{"compound": "AgNaS", "space_group": "No. 194", "method": "PET-OMAD-S (machine-learned potential)", "bulk modulus [GPa]": 39}
{"compound": "AgTlGeF6", "space_group": "P312", "system": "-3% biaxial strain in the (0001) plane", "method": "GGA-PBEsol", "remark": "without LO-TO splitting", "highest-frequency Γ mode without LO–TO splitting [cm^-1]": 571}
{"compound": "NbPt", "space_group": "No. 51", "method": "r²SCAN", "remark": "without LO-TO splitting", "highest-frequency Γ mode without LO–TO splitting [cm^-1]": 208}
{"compound": "AcNa2S3TeY", "space_group": "No. 6", "method": "GGA-PBEsol", "electron band mass [m₀]": 0.55}
{"compound": "InAl2As2P", "space_group": "P3m1", "method": "r²SCAN", "formation energy [eV atom⁻¹]": -0.53}
{"compound": "fluorite-type Al2Pt", "system": "-2.4% uniaxial deformation along [001]", "method": "HSE12s", "atomic volume [Å³/atom]": 16.9, "expt.": "unstrained Al2Pt (Fm-3m): volume 17.20 Å³/atom (diffraction)"}
{"compound": "Be2MgS5Zn2", "space_group": "No. 160", "method": "HSE", "computed bandgap energy [eV]": 3.96}
{"compound": "AlH6NaSr", "space_group": "No. 216", "method": "PET-MAD-S 1.6 (machine-learned potential)", "bulk modulus [GPa]": 30}
{"compound": "Ge2S3Sn2Te", "space_group": "No. 38", "method": "HSE", "computed min. direct gap [eV]": 1.202}
{"compound": "Hg7Se6Te", "space_group": "No. 160", "system": "under an applied pressure of 1 GPa", "method": "r²SCAN", "remark": "without LO-TO splitting", "highest-frequency Γ mode without LO–TO splitting [cm^-1]": 180}
{"compound": "Ca2LaN2", "space_group": "R-3m", "method": "TM", "density of states N(E) averaged over approximately E_F ± 0.2 eV [states/eV per atom]": 0.190}
{"compound": "BaCdIn3", "space_group": "No. 107", "method": "r2SCAN+rVV10", "formation energy [eV atom⁻¹]": -0.49}
{"compound": "Se5SnZn4", "space_group": "No. 139", "method": "r2SCAN+SOC", "formation energy [eV atom⁻¹]": -0.46}
{"compound": "Cu2Ta3", "space_group": "No. 139", "method": "HSEsol", "density of states N(E) averaged over approximately E_F ± 0.2 eV [states/eV per atom]": 0.434}
{"compound": "SnW", "space_group": "No. 139", "method": "GGA-PBEsol", "atomic volume [Å³/atom]": 20.2}
{"compound": "CoGaMg", "space_group": "No. 107", "system": "fixed MgRuGa cell", "method": "HISS", "density of states N(E) averaged over approximately E_F ± 0.2 eV [states/eV per atom]": 0.233, "DOS spin polarization near E_F [%]": -47.52, "maximum site-projected spin moment [μ_B]": 1.845}
{"compound": "Br4Cl2Rb2Ti", "space_group": "No. 12", "method": "GGA-PBEsol", "atomic volume [Å³/atom]": 29.7}
{"compound": "CsO6TaTe", "space_group": "No. 149", "method": "AK13", "remark": "doubtful", "electron band mass [m₀]": 0.91}
{"compound": "Ga2In3Sb3Te3", "space_group": "No. 25", "method": "PET-OMat-S (machine-learned potential)", "v_t (polycrystal) [km/s]": 1.600, "Debye temperature from elastic constants [K]": 160.8}
{"compound": "Br2H5N", "space_group": "No. 44", "method": "r2SCAN+D3(BJ)", "formation energy [eV atom⁻¹]": -0.58}
{"compound": "Br2IK", "space_group": "No. 166", "method": "PET-OMAD-S+D3(BJ) (machine-learned potential)", "formation energy [eV atom⁻¹]": -1.23}
{"compound": "AsMoP", "space_group": "No. 12", "method": "GGA-PBEsol", "formation energy [eV atom⁻¹]": -0.41}
{"compound": "H5IrSr2", "space_group": "No. 107", "method": "PET-OMAD-S (machine-learned potential)", "formation energy [eV atom⁻¹]": -0.65}
{"compound": "K4PbSe2SnTe2", "space_group": "No. 6", "method": "r²SCAN", "static ε_r": 10.1}